Computed values

According to PBEsol, Co2 Ni1 Ru3 in Amm2, #38 has a net magnetic moment of 0.3 μB/atom. According to r2SCAN, C1 Cr2 N2 Nb2 in Imm2, #44 has a net magnetic moment of 0.6 μB/atom. At the r2SCAN+rVV10 level, hexagonal Ni3In shows a net magnetic moment of 0.2 μB/atom. According to optB88-vdW, Br12 Os1 Te2 in C2/m, #12 has a net magnetic moment of 0.1 μB/atom. At the HSE06 level, P1 Se1 U1 in P4/nmm, #129 shows a net magnetic moment of 0.7 μB/atom. In experiments on P1 Se1 U1 (I4/mmm), the saturation moment per atom is 0.3433 μB (5 K, spontaneous moment from easy-axis magnetisation). At the r2SCAN level, Fe1 Ni3 Si2 in P-6m2, #187 shows a net magnetic moment of 0.3 μB/atom. According to HSE06, Ag8 Ti1 in I4/mmm, #139 (remark: doubtful: the cell isn't fully relaxed) has a net magnetic moment of 0.2 μB/atom. According to r2SCAN, Mo3Mn5 in P4/mmm (remark: doubtful) has a net magnetic moment of 1.4 μB/atom. At the HISS level, Al2 Mn1 O6 Sn1 in R3, #146 shows a net magnetic moment of 0.5 μB/atom. According to rMS-RPBEl, Na3Mn2BiO6 in C2 has a net magnetic moment of 0.0 μB/atom. According to HSE06, Co5 Ge1 in P-3m1, #164 (at 2.5 gigapascals) has a net magnetic moment of 1.6 μB/atom. At the rVV10 level, Ba2 Fe1 O6 Sc1 in P4/mmm, #123 (120° spiral spin structure) shows a net magnetic moment of 0.0 μB/atom. According to rMS-RPBEl, Sr2VO3 in C2/m has a net magnetic moment of 0.0 μB/atom. According to PBEsol, Al2 Co1 Cu6 Pt3 in Cm, #8 has a net magnetic moment of 0.1 μB/atom. According to HSE06, Mn1 S3 Sn1 in P2_1/m, #11 (ferromagnetic (010) planes stacked antiferromagnetically) has a net magnetic moment of 0.0 μB/atom. At the TM level, FeCo2Ge in P4/mmm (-0.8% biaxial strain in the (001) plane) shows a net magnetic moment of 1.3 μB/atom. Experimentally, unstrained FeCo2Ge (Fm-3m) has a saturation moment per atom of 1.42 μB (polycrystal, saturation magnetisation at 5 K). According to WC, CsMnC3N3 in Fm-3m (-2.25% uniaxial strain along [111]) has a net magnetic moment of 0.1 μB/atom. According to r2SCAN, Fe3 Mn13 in Amm2, #38 (biaxial ε∥ = +1.2%, (100) plane) (remark: doubtful: it relaxed to a cell whose proportions differ from the given one's by over 8%) has a net magnetic moment of 3.6 μB/atom. According to PBEsol, B2 Ni3 Sm1 in P6/mmm, #191 has a net magnetic moment of 1.0 μB/atom. According to PBEsol+SOC, Ag4 Fe2 S1 Se7 Sn2 in Pm, #6 (at 2 gigapascals) has a net magnetic moment of 0.0 μB/atom. At the PBEsol level, Fe2Ir4Pt3 in C2/m (remark: not the ground state) shows a net magnetic moment of 0.6 μB/atom. According to LDA, Ba1 Mn1 O6 Sr1 Zr1 in F-43m, #216 (uud spin arrangement) has a net magnetic moment of 0.1 μB/atom. At the r2SCAN+SOC level, Cr1 Si1 in Pm-3m, #221 shows a net magnetic moment of 0.9 μB/atom. At the TM level, Co1 Ge1 Ti1 in P-62m, #189 (+0.8% axial strain in the [0001] direction) shows a net magnetic moment of 0.1 μB/atom.